We ran r2SCAN on monoclinic Y2AlInO6 [Cm] ((100) plane strained biaxially by -3%) and found that its minimum optical phonon frequency ω_min at the Γ point (imaginary modes negative) is 89.53 1/cm. We ran TM on rhombohedral BaB2SiO6 [R-3] and found that its E_f is -2.74 eV atom⁻¹. We ran MS0 on KIrS2 [R3m] (+3% uniaxial strain along [0001], other dimensions held) and found that its calculated lowest direct bandgap is 1.661 eV. We ran r2SCAN on TiN [P-6m2] and found that its magnetic moment is 0.38 Bohr magnetons per atom. When hexagonal BaLaZn4 [P6/mmm] is calculated with rev-vdW-DF2, the density of states within about 0.2 eV of the Fermi energy is 0.922 states/eV per atom. We ran MACE-MPA-0 (machine-learned potential) on antiperovskite Ca3SnO (remark: without LO-TO splitting) and found that its ω_max(Γ) is 273 1/cm. When HfPtPdCu [I-4m2] (+0.8% biaxial strain in the (001) plane) is calculated with rMS-RPBEl, the cell volume per atom is 15.3 Å³ per atom. We ran r2SCAN on Li2PbGeSe4 [I-42m] and found that its directional harmonic mean hole mass ⟨1/mh*⟩⁻¹ is 0.580 m₀. When orthorhombic In3AlP3As [Amm2] ((010) plane strained biaxially by -1.2%) is calculated with r2SCAN+D3(BJ)-ATM, the static εr is 11.7. We ran Hartree-Fock on monoclinic K4H2ClBr [P2/m] (4 GPa) and found that its calculated bandgap is 12.07 eV. We ran LDA on tetragonal Sc2ZrIn [P4/mmm] ((001) plane strained biaxially by -1%) and found that its cell volume per atom is 21.3 Å³ per atom. When trigonal ordered Hf0.2Zr0.8Se2 [P-3m1] (ε_[11-20] = +2%, uniaxial) is calculated with rVV10, the energy difference ΔE with respect to the unstrained lattice is 3.102 meV per atom and the uniaxial stress (+ tensile, − compressive) is 1.888 GPa. We ran PBEsol on cubic Pd3In [Pm-3m] ((111) plane strained biaxially by -0.75%) and found that its minimum optical phonon frequency ω_min at the Γ point (imaginary modes negative) is 126.7 1/cm. When tetragonal HfNi2Si3 [P-4m2] is calculated with vdW-DF3-opt2, the density of states within about 0.2 eV of the Fermi energy is 0.367 states/eV per atom. We ran r2SCAN on cubic NbRuBi [F-43m] and found that its E_f is -0.15 eV atom⁻¹. When CsRbCaBrI3 [Imm2] is calculated with HSE06, the calculated lowest direct bandgap is 4.903 eV. When hexagonal YZnGa [P63mc] (4 GPa) is calculated with r2SCAN, the a is 4.327 Å, the lattice parameter c is 7.054 Å, the volumetric mass density is 6.505 g/cm^3, the average nearest-neighbor distance is 2.669 Å, the smallest first-neighbour distance of yttrium is 2.916 Å and the longest Y bond length in the first coordination shell is 3.527 Å. We ran HSE06 on monoclinic YSc3Al4Si4 [Cm] and found that its calculated bandgap is 0.00 eV. We ran HSE12s+SOC on Ti4AgSiN2 [P-6m2] and found that its density of states within about 0.2 eV of the Fermi energy is 0.329 states/eV per atom. When RuGe [P6/mmm] is calculated with HSE06, the density of states within about 0.2 eV of the Fermi energy is 0.743 states/eV per atom. When PbMg4Te3Se2 [C2/m] is calculated with PBEsol, the calculated bandgap is 1.03 eV. When tetragonal HfTi2Ru3 [P4/mmm] is calculated with HSE06, the cell volume per atom is 15.1 Å³ per atom. When trigonal Ge2As2S5 [P-3m1] is calculated with LDA, the minimum optical phonon frequency ω_min at the Γ point (imaginary modes negative) is -26.21 1/cm. Experimentally, Rb2PdF6 (Fm-3m) has a volume of 17.48 Å³/atom (diffraction). When cubic Rb2PdF6 [Fm-3m] is calculated with PBEsol, the cell volume per atom is 17.4 Å³ per atom. We ran r2SCAN on tetragonal TaP [I41md] and found that its minimum optical phonon frequency ω_min at the Γ point (imaginary modes negative) is 142.6 1/cm. We ran PET-MAD-S 1.6 (machine-learned potential) on tetragonal TiTa2Ru [I4/mmm] and found that its minimum optical phonon frequency ω_min at the Γ point (imaginary modes negative) is 119.4 1/cm. When rhombohedral Mg2Cd5S7 [R3m] is calculated with r2SCAN, the cell volume per atom is 24.6 Å³ per atom. When YGaAl2N4 [Pmm2] is calculated with GAM, the cell volume per atom is 12.7 Å³ per atom. We ran r2SCAN+rVV10 on SrCo2GeP [I4mm] and found that its cell volume per atom is 16.9 Å³ per atom. In the lab, unstrained TaNi3 (I4/mmm) shows a volume of 12.26 Å³/atom (diffraction). We ran PBEsol on D022 TaNi3 [I4/mmm] (-1.2% biaxial strain in the (001) plane) and found that its cell volume per atom is 11.8 Å³ per atom. When monoclinic As4Se4Br3Cl [Cm] is calculated with r2SCAN+D3(BJ), the E_f is -0.39 eV atom⁻¹. When Ti3TaSe6Te2 [P2/m] (on the lattice of Hf3TaSe6Te2) is calculated with rVV10, the minimum optical phonon frequency ω_min at the Γ point (imaginary modes negative) is -82.05 1/cm.